DFT results

| Formula | Symmetry | System | experimental value | Theory | Remark | Result |
|---|---|---|---|---|---|---|
| CuPt-ordered InAs0.5Sb0.5 | R3m, no. 160 | - | - | CHGNet 0.3.0 (machine-learned potential) | - | volume 32.7 Å³ per atom |
| HfNi5 | F-43m | -3% uniaxial strain along [110] | - | PBE | doubtful | net magnetic moment 0.06 μB per atom |
| B2 CoFe | Pm-3m, no. 221 | - | - | MACE-MPA-0 (machine-learned potential) | - | shear modulus (Hill average) 111.7 GPa; Young's modulus (Hill average) 285.1 GPa; elastic constant C11 311.9 GPa; elastic constant C12 162.4 GPa; elastic constant C44 146.2 GPa; Poisson's ratio (Hill average) 0.276 |
| Ag6InSn | Pmm2 | +1% biaxial strain in the (100) plane | - | LDA | - | density of states within about 0.2 eV of the Fermi level 0.309 states/eV per atom; energy relative to the unstrained cell 1.743 meV/atom; mean in-plane stress, positive in tension 1.497 GPa |
| In2CuSn | P-3m1 | - | - | PBE | - | lattice constant a 3.491 Å; lattice constant c 8.984 Å; density 7.215 g/cm³; mean distance to the nearest neighbour 2.885 Å |
| BAlAsBi | P3m1, no. 156 | - | - | PBE+D4 | - | shear modulus (Hill average) 48.44 GPa; Young's modulus (Hill average) 118.7 GPa; elastic constant C11 147.3 GPa; elastic constant C12 39.39 GPa; elastic constant C13 23.36 GPa |
| ordered Ge0.5Si2.5N4 | Pm, no. 6 | +0.8% biaxial strain in the (010) plane | - | HSE06@PBE | - | calculated smallest direct gap 5.808 eV |
| Se2MoO9 | P-3m1, no. 164 | - | - | PET-OMat-S (machine-learned potential) | - | bulk modulus 125 GPa |
| ordered Hf0.5Zr0.5NbN2 | Pmm2, no. 25 | +2% biaxial strain in the (001) plane | - | PET-OMat-S (machine-learned potential) | - | volume 11.7 Å³ per atom |
| cesium barium antimonide CsBaSb4 | Pm, no. 6 | - | - | PET-OMat-S (machine-learned potential) | - | shear modulus (Hill average) 9.78 GPa; Young's modulus (Hill average) 24.94 GPa; Poisson's ratio (Hill average) 0.275; longitudinal speed of sound in a polycrystal 2.496 km/s; transverse speed of sound in a polycrystal 1.391 km/s; elastic Debye temperature 133.2 K |
| scandium bismuth iron oxide ScBi2FeO6 | R3, no. 146 | +0.75% uniaxial strain along [0001] | - | PET-OMat-S (machine-learned potential) | not the ground state | volume 13.5 Å³ per atom |
| orthorhombic Sr2Si | Pnma, no. 62 | -0.75% biaxial strain in the (010) plane | unstrained Sr2Si (Pnma): volume = 33.35 Å³/atom (diffraction) | PBE | - | volume 33.2 Å³ per atom |
| Nb2AsP | P-6m2 | - | - | PBEsol | - | density 7.418 g/cm³; mean distance to the nearest neighbour 2.545 Å; lattice constant a 3.330 Å; lattice constant c 6.798 Å; mean distance from the Nb site to its 6 nearest neighbours 2.567 Å |
| intermetallic LaCeCu2Sn2 | P-3m1, no. 164 | +3% biaxial strain in the (11-20) plane, other dimensions held | - | PBE | - | spin polarisation near the Fermi level 82.66 %; largest spin moment on one atom 0.729 μB; mean in-plane stress, positive in tension 3.848 GPa |
| IrPtGeSi | Pm, no. 6 | - | - | PET-OMAD-S (machine-learned potential) | - | lowest optical phonon at the zone centre (negative if imaginary) 61.96 cm⁻¹ |
| tungsten rhenium phosphide WReP4 | Cm, no. 8 | - | - | PBE | - | formation energy -0.32 eV per atom |
| cubic KCdF3 | Pm-3m, no. 221 | - | KCdF3 (Pnma): volume = 16.13 Å³/atom (diffraction) | PBE+D4 | - | volume 17.6 Å³ per atom |
| strontium magnesium sulfide SrMgS2 | R-3m, no. 166 | - | - | MACE-MPA-0 (machine-learned potential) | - | bulk modulus 57 GPa |
| ordered CaZr0.5Ti0.5O3 | P4/mmm, no. 123 | - | - | GW (G0W0@PBE) | - | calculated smallest direct gap 4.190 eV |
| lead cadmium sulfide PbCdS2 | Cm, no. 8 | at 1 GPa | - | rev-vdW-DF2 | - | volume 23.3 Å³ per atom |
| Ga3Ge2 | P4/mbm | - | - | PBE | - | volume 20.1 Å³ per atom |
| AlBN2 | R3m, no. 160 | -0.5% uniaxial strain along [0001] | - | PET-MAD-S 1.6+D3(BJ) (machine-learned potential) | - | energy relative to the unstrained cell 0.448 meV/atom; uniaxial stress, positive in tension -3.541 GPa |
| cubic perovskite CaHfO3 | - | at 4 GPa | - | HSE06@PBE | - | calculated band gap 5.42 eV |
| intermetallic TiTaNbMo3 | Cmm2, no. 35 | - | - | r2SCAN | - | calculated band gap 0.00 eV |